Calculations on an ultrathin sheet of Hf₃S₅Se (under an in-plane biaxial strain of +0.75%) with PET-OMAD-S+D3(BJ) (machine-learned potential) (remark: without LO-TO splitting) yield a highest optical phonon frequency at Γ of 312 cm^-1.
With MACE-MPA-0 (machine-learned potential), we obtain for Sb2GaAlN4 (space group P3m1) a lowest ω_opt(Γ) (< 0 if imaginary) of -59.80 cm^-1.
Calculations on the calcium manganese tin oxide CaMnSnO₄ (space group Imma) (uniaxial strain ∥ [100]: +2%) with MACE-MPA-0 (machine-learned potential) yield a strain-induced change in total energy of 1.994 meV per atom and a uniaxial stress σ (positive in tension) of 2.225 GPa.
Calculations on ordered Ge₀.₂₅Si₀.₇₅O₂ (space group P321) (ε_biax = +2% in the (0001) plane, all other strains zero) with HSE06@PBE yield a calculated smallest direct gap of 6.415 eV.
With GGA-PBE, we obtain for RbAu3Se2 (space group P-3m1) (-0.75% uniaxial strain along [0001]) an average volume per atom of 32.0 Å³/atom. In experiments on unstrained RbAu3Se2 (P-3m1), the volume is 28.17 Å³/atom (diffraction).
With PBE+U, we obtain for EuSrSiS4 (space group P21/m) a cell length a of 6.621 Å, a lattice parameter b of 6.679 Å, a c-axis lattice parameter of 8.268 Å and a lattice angle β of the conventional cell of 108.0 degrees.
With HSE, we obtain for cubic PTO a calculated smallest direct gap of 2.731 eV.
Calculations on vacancy-ordered double perovskite Cs2SnCl6 (space group Fm-3m) (+2.4% biaxial strain in the (001) plane) with PET-OMat-S (machine-learned potential) yield a strain-induced change in total energy of 1.515 meV per atom and an average in-plane normal stress (+ tensile, − compressive) of 0.286 GPa.
Calculations on InAlGa2O6 (space group Cm) with LDA yield an average volume per atom of 10.9 Å³/atom.
With MACE-MPA-0+D3(BJ) (machine-learned potential), we obtain for tetragonal Ruddlesden-Popper Hf₂Sr₃O₇ (ε_biax = +1.6% in the (001) plane, all other strains zero) a strain-induced change in total energy of 7.916 meV per atom and an average in-plane normal stress (+ tensile, − compressive) of 5.164 GPa.
With r²SCAN, we obtain for the tantalum niobium nitride Ta₂NbN₃ (space group P6̄2m) a formation energy per atom of -1.38 eV/atom.
Calculations on intermetallic ThBi (space group Pm3̄m) with PBEsol+SOC (remark: without LO-TO splitting) yield a highest optical phonon frequency at Γ of 104 cm^-1.
With rev-vdW-DF2, we obtain for intermetallic TiW (space group P2₁/m) (under biaxial strain of +1.5% in the (001) plane) a density of states within about 0.2 eV of the Fermi energy of 1.185 states/eV per atom, a mean Fermi speed of 3.288 10⁵ m/s, a strain-induced change in total energy of 5.465 meV per atom and an average in-plane normal stress (+ tensile, − compressive) of 3.586 GPa.
With GGA-PBEsol, we obtain for the bismuth scandium iron oxide Bi₂ScFeO₆ (space group R3) (under biaxial strain of +1% in the (112̄0) plane) a largest atomic spin magnetic moment of 3.939 Bohr magnetons, a strain-induced change in total energy of 1.037 meV per atom and an average in-plane normal stress (+ tensile, − compressive) of 1.527 GPa.
With r²SCAN, we obtain for beta-Fe₂PO₅ (uniaxial strain ∥ [110]: +1%) (remark: doubtful: the result may have an error that comes from the set-up or the analysis) a density of states within about 0.4 eV of the Fermi energy of 0.134 states/eV per atom.
With GGA-PBE, we obtain for isoferroplatinum (FePt₃) (remark: not the ground state) a compression modulus of 224 GPa.
Calculations on B2 AgMg (space group Pm3̄m) with GGA-PBEsol yield a D_calc of 6.201 g/cm^3, an average nearest-neighbor distance of 2.843 Å, a cell length a of 3.283 Å and a smallest separation between any silver atom and another atom of 2.843 Å. In the lab, AgMg (Pm-3m) shows a density of 6.042 g/cm³ (single crystal, 298 K) and a = 3.305 Å (CsCl type (B2)).
Calculations on the strontium palladium oxide Sr₂PdO₃ (space group Immm) with MACE-MPA-0 (machine-learned potential) yield a formation energy per atom of -2.18 eV/atom.
Calculations on ScNa₂Te₂F (space group Cmmm) with SevenNet-0 (machine-learned potential) yield an average volume per atom of 26.2 Å³/atom.
Calculations on HfGe₂SiO₈ (space group Pm) with PBE0@PBE yield a calculated smallest direct gap of 4.462 eV.
With GGA-PBEsol, we obtain for SrSnO3 (space group Imma) (at 2.5 GPa) an average volume per atom of 13.1 Å³/atom. In the lab, SrSnO3 (Pnma) at ambient pressure shows a volume of 13.13 Å³/atom (diffraction).
Calculations on intermetallic RhCu₃ (space group Cmmm) (ε_biax = +1.5% in the (001) plane, all other strains zero) with GGA-PBEsol yield an average nearest-neighbor distance of 2.590 Å, a shortest Rh–X distance (X in the first shell) of 2.590 Å and a longest Rh bond length in the first coordination shell of 2.643 Å.
Calculations on the barium lead hafnium oxide Ba₂PbHf₃O₉ (space group P4/mmm) (under 5 GPa pressure) with HSE06@PBE yield a calculated smallest direct gap of 5.032 eV.
Calculations on zinc-blende BP (space group F-43m) (-3% uniaxial strain along [110]) with GFN1-xTB (tight binding) (remark: without LO-TO splitting) yield a highest optical phonon frequency at Γ of 814 cm^-1. Measurements on unstrained BP (zinc blende, F-43m) find a highest zone-centre phonon of 794 cm⁻¹ (300 K, Raman scattering).